DFT results

pyrochlore bismuth zirconate by HSE -> computed bandgap energy 4.03 eV [experiment: Bi2Zr2O7 (defect fluorite, Fm-3m): band gap = 2.27 eV (powder, UV-Vis-NIR diffuse reflectance)]
GeVO4 (I41md) by r2SCAN+U -> computed Eg (direct) 1.54 eV, computed fundamental gap including spin–orbit effects 1.49 eV